Measurements on RuSi4P4 (P1) find a band gap of 1.9 eV (powder, diffuse reflectance).
Q: What does HSE06 give for RuSi4P4 (P1)?
A: The calculated band-gap energy is 2.2 eV.

Task: estimate the r2SCAN+U+rVV10 result for gillardite (Cu₃Ni(OH)₆Cl₂).
Answer: G 26 GPa and Young's modulus of elasticity 71 GPa

Task: estimate the HSE06 result for trigonal LiAgI₂ (P3m1).
Answer: calculated smallest direct gap 3.32 eV

Q: What does r²SCAN give for orthorhombic ThBN (Cmcm)?
A: The crystal density is 10.56 g/cm^3, the decomposition energy ΔEd (compound minus competing phases) is 1 meV atom⁻¹, the atomization energy per atom is 6.98 eV atom⁻¹ and the density of states at the Fermi level is 0.27 per eV per atom.

Q: What does r²SCAN give for hexagonal Sr(OH)Cl (P6₃mc)?
A: The mean atomic volume is 19 Å³/atom.

Task: estimate the r2SCAN+U result for rhombohedral Mn₃W(PO₄)₆ (R3).
Answer: calculated band-gap energy 2.0 eV

Task: estimate the r²SCAN result for LiAg3O2 (Ibam).
Answer: direction-averaged CLTE at 300 K (full QHA with r2SCAN) 15.2 10⁻⁶/K and fraction of the positive contribution to thermal expansion canceled by modes with negative Grüneisen parameters at 300 K (r2SCAN) 1 %

Task: estimate the r²SCAN result for Heusler Co₂MnGe.
Answer: G 108 GPa and Young's modulus of elasticity 277 GPa

Task: estimate the r²SCAN result for the (103) surface of Ti4PdZn (P4/mmm).
Answer: surface energy σ 2.0 J m-2

Q: What does r²SCAN give for the (0001) surface of CaC2O2N2 (R3c)?
A: The surface energy σ is 0.3 J m-2.

Task: estimate the r2SCAN+rVV10 result for trigonal HgPdSeO₆ (P3̄1c).
Answer: calculated band-gap energy 1.4 eV

Q: What does HSE06 give for orthorhombic MgVO₃ (Cmcm)?
A: The calculated smallest direct gap is 4.14 eV.

Task: estimate the r²SCAN result for monoclinic NaSi (C2/c).
Answer: calculated band-gap energy 1.4 eV

Task: estimate the r2SCAN+rVV10 result for CoSbS (Pbca).
Answer: net magnetization 0.0 μB per atom

Q: What does r²SCAN give for the (100) surface of triclinic Ba₂PbO₃ (P1̄)?
A: The surface energy σ is 0.2 J m-2.

In experiments on Al2(SeO4)3 (R-3), the density is 3.62 g/cm³ (rhombohedral, powder, X-ray density).
Task: estimate the r²SCAN result for rhombohedral Al₂(SeO₄)₃ (R3̄).
Answer: crystal density 3.61 g/cm^3, decomposition energy ΔEd (compound minus competing phases) -23 meV atom⁻¹ and atomization energy per atom 4.29 eV atom⁻¹

Q: What does r²SCAN give for the (213̄0) surface of ε-Fe₃Ge?
A: The vacuum work function is 4.3 eV.

Task: estimate the r²SCAN result for trigonal Mg₂Al₂Se₄S (P3̄m1).
Answer: bulk modulus K 29 GPa

Task: estimate the r²SCAN result for the (121) surface of triclinic MnGa₂ (P1̄).
Answer: surface energy σ 0.9 J m-2

Q: What does r²SCAN give for orthorhombic NbVCo (Amm2)?
A: The G is 72 GPa and the Young's modulus of elasticity is 193 GPa.

Task: estimate the r²SCAN result for the (11-24) surface of NiAs-type MnSb (P63/mmc).
Answer: surface energy σ 0.7 J m-2

Q: What does r²SCAN give for Fe2Co3Ga (P-3m1)?
A: The crystal density is 8.68 g/cm^3, the decomposition energy ΔEd (compound minus competing phases) is -5 meV atom⁻¹, the atomization energy per atom is 4.64 eV atom⁻¹ and the density of states at the Fermi level is 0.19 per eV per atom.

Task: estimate the r2SCAN+rVV10 result for the (211) surface of tetragonal CuHgTe₂ (I4̄2d).
Answer: surface energy σ 0.4 J m-2

Q: What does r²SCAN give for NaLi8NSe3 (Pm-3m)?
A: The formation energy per atom is -1.1 eV atom⁻¹.